Computed values

## Gd3Sc3TeO12 in R3
r²SCAN results
K_0: 154 GPa

## ZrTiNb2Si2 in P4mm
r²SCAN-L results
near-Fermi-level density of states (DOS, window half-width ≈ 0.2 eV): 0.490 states/eV per atom

## Ba2RhVO6 in Fm-3m
r²SCAN results
density ρ: 7.010 g/cm^3
nearest-neighbor distance averaged over all atoms: 2.098 Å
unit-cell edge length a: 7.921 Å
mean bond length between the V site and its 6 nearest neighbours: 1.903 Å

## TiMoAuAl in Pmmm
HSE06 results
remark: doubtful: it includes the strain energy of another functional's geometry
formation enthalpy: -0.40 eV/atom

## greenockite (CdS), +2% uniaxial strain along [0001]
PBEsol results
cell volume per atom: 24.9 Å³ per atom
experimental value: unstrained CdS (P63mc): volume 25.12 Å³/atom (diffraction)

## Pt2AgAu in P2/m, +2% biaxial strain in the (001) plane
PET-MAD-S 1.6 (machine-learned potential) results
softest optical mode frequency at q = 0 (negative if unstable): 72.12 cm⁻¹

## Ga3AlAsP3 in Pmm2
PET-OMat-S (machine-learned potential) results
formation enthalpy: -0.44 eV/atom

## Cs2SrMgBr6 in Fm-3m
PBEsol results
remark: doubtful
hole eff. mass (directional harmonic avg.): 1.290 m_e

## TiNb in Fd-3m
r²SCAN+rVV10 results
cell volume per atom: 17.4 Å³ per atom

## LuGeNO2 in Imma
PBEsol results
softest optical mode frequency at q = 0 (negative if unstable): -131.2 cm⁻¹
average high-frequency dielectric constant: 6.161
n_avg (long-wavelength limit, mean over directions): 2.482

## Nb3SnS7Se in P3m1
LDA results
cell volume per atom: 19.3 Å³ per atom

## YZnSbS in R-3m
r²SCAN+D3(BJ) results
remark: without LO-TO splitting
top zone-centre optical mode: 298 cm⁻¹

## ordered Mg0.5Zn0.5O in P4/nmm
PBEsol+U results
calculated direct gap E_g,dir: 3.066 eV
experimental value: Mg0.5Zn0.5O (alloy, P63mc): band gap 4.5 eV (film)

## Cu2SnS3 in Imm2, +1% biaxial strain in the (001) plane
PBEsol results
near-Fermi-level density of states (DOS, window half-width ≈ 0.2 eV): 0.072 states/eV per atom
total energy per atom referenced to zero strain: 0.995 meV/atom
⟨σ_∥⟩ (tension positive): 0.810 GPa

## Zn3CdSSe2Te in P1, -0.8% uniaxial strain along [001]
r²SCAN results
static dielectric constant: 10.0

## CsInBiH in P3m1
SG4 results
formation enthalpy: -0.19 eV/atom

## MgSi4 in I4/m
r²SCAN results
density ρ: 2.905 g/cm^3
nearest-neighbor distance averaged over all atoms: 2.625 Å
unit-cell edge length a: 6.851 Å
c: 3.328 Å
mean bond length between the Si site and its 12 nearest neighbours: 2.825 Å

## Ba2YAlO5 in Imma
r²SCAN results
conduction-band effective mass: 0.61 m_e

## CuInTe2 in I-42d, -1.5% biaxial strain in the (110) plane, other dimensions held
PBEsol results
softest optical mode frequency at q = 0 (negative if unstable): 44.08 cm⁻¹

## SrB2C2 in I4/mcm
PBEsol results
remark: doubtful: the gap is so narrow that the bands may be inverted
hole eff. mass (directional harmonic avg.): 0.508 m_e

## Ba2MnZn2As2O2 in I4/mmm, +1% biaxial strain in the (001) plane
r²SCAN results
unit-cell edge length a: 4.265 Å
c: 19.30 Å
density ρ: 6.077 g/cm^3
nearest-neighbor distance averaged over all atoms: 2.471 Å
shortest bond length from Mn to its first coordination sphere: 2.132 Å
largest Mn–ligand distance in the first coordination shell: 2.132 Å
experimental value: unstrained Ba2MnZn2As2O2 (Sr2Mn2As2O2 type, I4/mmm): a = 4.243, c = 19.509 Å (neutron diffraction)

## 4H-ZnS, at 5 GPa
PBEsol results
softest optical mode frequency at q = 0 (negative if unstable): 46.12 cm⁻¹
average κ_L at 300 K: 33.72 W m-1 K-1
lattice thermal conductivity perpendicular to the c axis at 300 K: 34.54 W m-1 K-1
c-axis phonon thermal conductivity κ_ph at T = 300 K: 32.08 W m-1 K-1
orientation-averaged phonon thermal conductivity at 300 K for isotopically pure material: 38.77 W m-1 K-1
experimental value: ZnS (cubic, F-43m): thermal conductivity 27 W/(m K) (single crystal, undoped); ZnS (phase not stated) at ambient pressure: thermal conductivity 27 W/(m K) (grade ZnS(m)); ZnS (wurtzite, P63mc) at ambient pressure: thermal conductivity 27 W/(m K) (in the basal plane)

## SrLu2S2H4 in I4/mmm
PBEsol results
softest optical mode frequency at q = 0 (negative if unstable): 71.19 cm⁻¹

## orthorhombic InS
PBEsol results
K_0: 33 GPa

## akimotoite (MgSiO3) in R-3, +1.5% uniaxial strain along [1-100]
rigid-ion Morse (force field) results
cell volume per atom: 9.3 Å³ per atom
experimental value: unstrained MgSiO3 (R-3): volume 8.75 Å³/atom (diffraction)

## NiAg7 in Fm-3m
PET-OMat-S (machine-learned potential) results
remark: without LO-TO splitting
top zone-centre optical mode: 183 cm⁻¹

## Hf3C2N in I4/mmm
HSE06 results
calculated energy gap: 0.00 eV

## TiPd2Sn in P4/mmm
HISS results
near-Fermi-level density of states (DOS, window half-width ≈ 0.2 eV): 0.286 states/eV per atom
average electron speed at the Fermi level: 6.187 10⁵ m/s

## SrSnSe2 in R-3m
PBEsol results
K_0: 50 GPa

## Te5Se3O16 in Pm
MACE-MPA-0+D3(BJ) (machine-learned potential) results
remark: doubtful: it relaxed to a cell whose proportions differ from the given one's by over 8%
maximum zone-centre phonon frequency ω_max of the modelled cell: 851.6 cm⁻¹
mixing enthalpy with respect to P42/mbc SeO2 and P42/mbc TeO2: -6.728 meV/atom

## Ti3NbAl2N2 in P3m1
PET-MAD-S 1.6 (machine-learned potential) results
softest optical mode frequency at q = 0 (negative if unstable): 101.0 cm⁻¹

## Co3Si in Pm-3m
HSE06 results
net magnetic moment μ: 1.28 μ_B/atom